{"compound": "dithallium triselenide", "space_group": "#15", "method": "DFT (r2SCAN)", "unit cell dimension a [Å]": 12.79, "cell length b [Å]": 6.385, "lattice constant c [Å]": 7.595, "mass density [g/cm^3]": 7.437, "mean nearest-neighbour (NN) spacing [Å]": 2.732, "lattice angle β of the conventional cell [degrees]": 111.7}
{"compound": "VSe5", "system": "Nb on the vanadium site (Nb_V) in a sheet, 1 of 6 replaced", "method": "DFT (r2SCAN)", "unit cell dimension a [Å]": 3.580, "cell length b [Å]": 12.12, "thickness t measured between outermost atomic centres [Å]": 4.911, "mean dopant–neighbour distance over the 8 closest atoms [Å]": 2.682, "areal strain based on area per atom [%]": 0.426}
{"compound": "Sr3Ir2Ga4", "space_group": "C2/m", "method": "DFT-PBEsol", "unit cell dimension a [Å]": 11.18, "cell length b [Å]": 4.469, "lattice constant c [Å]": 8.448, "mass density [g/cm^3]": 7.488, "mean nearest-neighbour (NN) spacing [Å]": 2.706, "lattice angle β of the conventional cell [degrees]": 103.2}
{"compound": "Sr2Cu3O5", "space_group": "#65", "method": "DFT (r2SCAN)", "unit cell dimension a [Å]": 3.915, "cell length b [Å]": 19.33, "lattice constant c [Å]": 3.473, "mass density [g/cm^3]": 5.634, "mean nearest-neighbour (NN) spacing [Å]": 2.047, "shortest interatomic distance [Å]": 1.887, "lab value": "a = 3.929 Å (290 K, powder X-ray diffraction, on the paper's own axes)"}
{"compound": "Cs2CuAuI6", "space_group": "#139", "method": "DFT (r2SCAN)", "unit cell dimension a [Å]": 8.276, "lattice constant c [Å]": 12.08}
{"compound": "ordered Si0.5Ge0.5", "space_group": "#59", "system": "Al on the Si site (Al_Si), 1 of 16 replaced", "method": "DFT (r2SCAN)", "unit cell dimension a [Å]": 3.901, "cell length b [Å]": 6.500, "lattice constant c [Å]": 6.795, "mean dopant–neighbour distance over the 4 closest atoms [Å]": 2.444, "relative change in volume per atom [%]": 0.795}
{"compound": "Ca3GeN", "space_group": "Pm-3m", "method": "DFT (r2SCAN)", "unit cell dimension a [Å]": 4.792, "lab value": "a = 4.757 Å (powder X-ray diffraction)"}
{"compound": "ordered InTe0.5Se0.5", "space_group": "#187", "system": "As on the Te site (As_Te), As doping level: 12.5%", "method": "rev-vdW-DF2", "unit cell dimension a [Å]": 4.231, "lattice constant c [Å]": 16.70, "mean dopant–neighbour distance over the 3 closest atoms [Å]": 2.624, "relative change in volume per atom [%]": -1.409}
{"compound": "MoIr3", "space_group": "#194", "system": "Fe on the Ir site (Fe_Ir), 1 of 18 replaced", "method": "DFT (r2SCAN)", "unit cell dimension a [Å]": 5.490, "lattice constant c [Å]": 4.380, "mean dopant–neighbour distance over the 12 closest atoms [Å]": 2.707, "relative change in volume per atom [%]": -0.567}
{"compound": "dizirconium carbide", "space_group": "#164", "method": "DFT (r2SCAN)", "unit cell dimension a [Å]": 3.332, "lattice constant c [Å]": 5.452}
{"compound": "Ta3V2C5", "space_group": "#139", "method": "DFT (r2SCAN)", "unit cell dimension a [Å]": 3.088, "lattice constant c [Å]": 21.78, "mass density [g/cm^3]": 11.27, "mean nearest-neighbour (NN) spacing [Å]": 2.142, "shortest interatomic distance [Å]": 2.122}
{"compound": "LaPd2Al3", "space_group": "#191", "system": "In on the Pd site (In_Pd), 1 of 12 replaced", "method": "DFT (r2SCAN)", "unit cell dimension a [Å]": 5.522, "lattice constant c [Å]": 4.278, "mean dopant–neighbour distance over the 6 closest atoms [Å]": 2.787, "relative change in volume per atom [%]": 1.496}
{"compound": "skippenite (Bi2Se2Te)", "method": "r2SCAN+D3(BJ)", "unit cell dimension a [Å]": 4.236, "lattice constant c [Å]": 29.93, "lab value": "a = 4.183, c = 29.12 Å (skippenite)"}
{"compound": "CdAl2SnO6", "space_group": "#146", "system": "In on the Cd site (In_Cd), 1 of 7 replaced", "method": "DFT (r2SCAN)", "unit cell dimension a [Å]": 5.150, "lattice constant c [Å]": 13.43, "mean dopant–neighbour distance over the 3 closest atoms [Å]": 2.115, "relative change in volume per atom [%]": 0.229}
{"compound": "copper germanium sulphide", "space_group": "#44", "system": "Pb on the Ge site (Pb_Ge), 1 of 5 replaced", "method": "DFT (r2SCAN)", "unit cell dimension a [Å]": 3.815, "cell length b [Å]": 11.23, "lattice constant c [Å]": 5.290, "mean dopant–neighbour distance over the 4 closest atoms [Å]": 2.651, "relative change in volume per atom [%]": 3.174}
{"compound": "La3Pd2Si2N3", "space_group": "#139", "method": "DFT (r2SCAN)", "unit cell dimension a [Å]": 3.909, "lattice constant c [Å]": 22.46}
{"compound": "Ru5Ni3", "space_group": "P3m1", "method": "DFT-PBEsol", "unit cell dimension a [Å]": 2.652, "lattice constant c [Å]": 16.32, "mass density [g/cm^3]": 11.39, "mean nearest-neighbour (NN) spacing [Å]": 2.530, "shortest interatomic distance [Å]": 2.454}
{"compound": "BaMgPdAl", "space_group": "#160", "system": "Pb on the Al site (Pb_Al), 1 of 8 replaced", "method": "DFT (r2SCAN)", "unit cell dimension a [Å]": 4.540, "lattice constant c [Å]": 18.53, "mean dopant–neighbour distance over the 6 closest atoms [Å]": 2.927, "relative change in volume per atom [%]": 0.803}
{"compound": "Ti3Ga", "space_group": "#223", "method": "DFT (r2SCAN)", "unit cell dimension a [Å]": 5.054}
{"compound": "Na3InSb2", "space_group": "P21/c", "method": "DFT (r2SCAN)", "unit cell dimension a [Å]": 10.40, "cell length b [Å]": 7.959, "lattice constant c [Å]": 16.61, "lattice angle β of the conventional cell [degrees]": 92.64}
{"compound": "HgSb2", "space_group": "#141", "method": "DFT (r2SCAN)", "unit cell dimension a [Å]": 5.863, "lattice constant c [Å]": 9.569, "mass density [g/cm^3]": 8.968, "mean nearest-neighbour (NN) spacing [Å]": 3.017, "shortest interatomic distance [Å]": 2.993}
{"compound": "SrGa2B2O7", "space_group": "R32", "method": "hybrid DFT (HSE06)", "unit cell dimension a [Å]": 4.939, "lattice constant c [Å]": 25.02}
{"compound": "ZnAl2Se3Te", "space_group": "#1", "system": "Cu on the Zn site (Cu_Zn), 1 of 5 replaced", "method": "hybrid DFT (HSE06)", "unit cell dimension a [Å]": 5.719, "cell length b [Å]": 5.746, "lattice constant c [Å]": 6.749, "mean dopant–neighbour distance over the 4 closest atoms [Å]": 2.486, "relative change in volume per atom [%]": -0.374}
{"compound": "Sc3PtC", "space_group": "#74", "method": "DFT (r2SCAN)", "unit cell dimension a [Å]": 6.316, "cell length b [Å]": 8.791, "lattice constant c [Å]": 6.271}
{"compound": "Nb2Pt3S8Se2", "space_group": "#164", "system": "As on the Se site (As_Se), 1 of 6 replaced", "method": "r2SCAN+D3(BJ)", "unit cell dimension a [Å]": 3.500, "lattice constant c [Å]": 27.88, "mean dopant–neighbour distance over the 3 closest atoms [Å]": 2.460, "relative change in volume per atom [%]": -0.372}
{"compound": "hafnium trisulphide", "space_group": "#11", "method": "HSE06+D3", "unit cell dimension a [Å]": 5.079, "cell length b [Å]": 3.577, "lattice constant c [Å]": 9.123, "lattice angle β of the conventional cell [degrees]": 96.84, "lab value": "a = 5.114, b = 3.608, c = 8.974 Å (monoclinic ZrSe3-type, powder XRD, on the paper's own axes)"}
{"compound": "C15 TaCo2", "space_group": "Fd-3m", "system": "Rh substituting for Co, 1 in 16", "method": "DFT (r2SCAN)", "unit cell dimension a [Å]": 6.787, "mean dopant–neighbour distance over the 6 closest atoms [Å]": 2.462, "relative change in volume per atom [%]": 1.475}
{"compound": "Fr2ZnCdSb2", "space_group": "#38", "method": "DFT-PBEsol", "unit cell dimension a [Å]": 12.05, "cell length b [Å]": 4.716, "lattice constant c [Å]": 8.122, "mass density [g/cm^3]": 6.242, "mean nearest-neighbour (NN) spacing [Å]": 3.147, "mean separation ⟨d⟩ between antimony and its 3 closest neighbors [Å]": 2.715}
{"compound": "In4Ga3AlSb8", "space_group": "#8", "system": "Si on the Ga site (Si_Ga) (site 2 of 3), 1 of 6 replaced", "method": "DFT (r2SCAN)", "unit cell dimension a [Å]": 29.39, "cell length b [Å]": 4.524, "lattice constant c [Å]": 7.779, "mean dopant–neighbour distance over the 4 closest atoms [Å]": 2.677, "relative change in volume per atom [%]": 0.353}
{"compound": "tetragonal perovskite SnTiO3", "system": "Al on the Sn site (Al_Sn), Al doping level: 10%", "method": "rVV10", "unit cell dimension a [Å]": 3.851, "lattice constant c [Å]": 4.602, "mean dopant–neighbour distance over the 4 closest atoms [Å]": 1.818, "relative change in volume per atom [%]": -0.376}
{"compound": "Ga3PAs2", "space_group": "#21", "method": "DFT (r2SCAN)", "unit cell dimension a [Å]": 5.593, "cell length b [Å]": 16.78, "lattice constant c [Å]": 5.595}
{"compound": "Cu2CdSiS4", "space_group": "#31", "system": "W on the Cd site (W_Cd), 1 of 4 replaced", "method": "hybrid DFT (HSE06)", "unit cell dimension a [Å]": 7.546, "cell length b [Å]": 6.551, "lattice constant c [Å]": 6.211, "mean dopant–neighbour distance over the 4 closest atoms [Å]": 2.388, "relative change in volume per atom [%]": -1.545}